DFT results

compound	space group	system	theory	volume [Å³ per atom]	expt.
InGaP$_2$	P3m1	biaxially strained by -1.5% in the (0001) plane	hybrid DFT (HSE06)	22.4	-
NaPbCoH6	F-43m	-	SCAN	10.3	-
Sr$_4$ZnCdO$_6$	C2/m	under an applied pressure of 6 GPa	PET-MAD-S 1.6 (machine-learned potential)	14.6	-
Al$_2$TeO$_6$	P$\bar{3}$1m	biaxially strained by +3% in the (11$\bar{2}$0) plane	hybrid DFT (HSE06)	9.6	-
NbAs	I4$_1$md	-	HSE03	17.3	volume = 17.39 Å³/atom (diffraction)
MnNi$_2$In$_3$	P4/mmm	under an applied pressure of 3 GPa	hybrid DFT (HSE06)	16.2	-
CSe2	Cmce	-	rVV10	27.5	-
HgZnS$_2$	R3m	-	DFT-PBEsol	22.2	-
YNbSe$_4$	I4$_1$/a	-	SevenNet-l3i5 (machine-learned potential)	26.5	-
Ti$_3$Te$_4$	C2/m	-	DFT-PBEsol	23.0	-
MgScRhPt	P4/nmm	-	DFT-PBEsol	15.8	-
SrZrSb	I4/mmm	-	DFT (LDA)	27.6	-